Computed values

N1 Sb2 Sr4(100) (I4/mmm), 10.0 Å film / PBEsol / vacuum work function: 3.5 eV
Bi1 Sb1 Se1 Te2 (Cm) / rVV10 / bulk modulus: 35 GPa
Pt1 Sc6 Se2(10-10) (P-62m), 19.4 Å film / optB88-vdW / electronic density of states near the Fermi level (within about 0.2 eV): 1.163 states/eV per atom
ordered GeS0.5Se0.5 (P3m1) / LDA / calculated largest Eg near the Fermi energy: 0.281 eV / calculated E_gap (HOMO-LUMO): 0.281 eV; vs experiment: GeS0.5Se0.5 (alloy, Pnma): band gap 1.28 eV (optical absorption)
SrHg2InBi (C2/m) / HSE06 / electronic density of states near the Fermi level (within about 0.4 eV): 0.198 states/eV per atom
Ga2 Ru1 Sc4 Zn1 (R-3m), gold atom occupying a ruthenium lattice site, 1 in 4 / LDA (remark: doubtful: it includes the strain energy of another functional's geometry) / substitution energy E_sub: -0.3 eV
Ag1 Bi1 Se3 Sr1 (P21/m), antimony atom occupying a bismuth lattice site, 1 in 4 / HSE06 / calculated largest Eg near the Fermi energy: 1.450 eV / calculated E_gap (HOMO-LUMO): 1.450 eV
Ba2 Co1 Cu2 O2 Se2 (I4/mmm) / r2SCAN (remark: doubtful) / mean atomic volume: 18 Å³/atom
Mg3 Rh2 Zn4(100) (C2/m), 8.3 Å film / r2SCAN / electronic density of states near the Fermi level (within about 0.2 eV): 0.317 states/eV per atom
C1 Ge4 Si5(010) (Cm), 7.5 Å film / r2SCAN / CBM depth below vacuum: 4.5 eV
Cd1 Mg1 Te6 Zn4 (P1), neutral hydrogen in an interstitial position, 36-atom cell, from the pure elements / r2SCAN / formation energy: 2.2 eV
Ga1 N1 Ti2 (R3m) / HSE06 / calculated band gap: 0.0 eV